DFT results

* RaB2SnO6 [R-3, No. 148], zirconium incorporated on the tin sublattice, 1 of 7 replaced: PBEsol calculated width of the largest electronic gap close to EF 3.704 eV, calculated energy gap between occupied and unoccupied states 3.704 eV
* silver selenite (Ag2SeO3) [P21/c, No. 14]: DD-r²SCANH calculated width of the largest electronic gap close to EF 4.327 eV, calculated energy gap between occupied and unoccupied states 4.327 eV [experiment: band gap 3.72 eV (powder, diffuse reflectance)]
* SnZrS4, neutral sulfur antisite on the tin site in a sheet, 36-site supercell: r²SCAN+D3(BJ)-ATM calculated width of the largest electronic gap close to EF 1.531 eV, calculated energy gap between occupied and unoccupied states 1.531 eV
* Ag2SrBaSb2 [P-3m1, No. 164]: mBJ calculated width of the largest electronic gap close to EF 0.318 eV, calculated energy gap between occupied and unoccupied states 0.318 eV
* CaH12O6Cl2 [P321], neutral H interstitial, 42-atom cell: LC-ωPBE (remark: doubtful: the cell's symmetry or starting geometry may have kept it from a lower structure) calculated width of the largest electronic gap close to EF 7.691 eV, calculated energy gap between occupied and unoccupied states 0.000 eV, total spin magnetic moment of the cell 0.250 μB, highest spin moment of any atom 0.006 μB
* VTa2O6 [C2/m, No. 12], fluorine incorporated on the oxygen sublattice (next to 1 Ta), 1 of 24 replaced: HISS calculated width of the largest electronic gap close to EF 2.086 eV, calculated energy gap between occupied and unoccupied states 2.086 eV, total spin magnetic moment of the cell 13 μB, highest spin moment of any atom 2.472 μB
* hexagonal barium titanate [P63/mmc, No. 194], hafnium incorporated on the titanium sublattice (site 1 of 2), 1 of 6 replaced: HSE06 calculated width of the largest electronic gap close to EF 3.456 eV, calculated energy gap between occupied and unoccupied states 3.456 eV [experiment: BaTiO3 (P4mm): band gap 3.3 eV (n-type)]
* Sn2Bi10Se9O12 [P1], close pair: HSE06 calculated width of the largest electronic gap close to EF 1.841 eV, calculated energy gap between occupied and unoccupied states 1.841 eV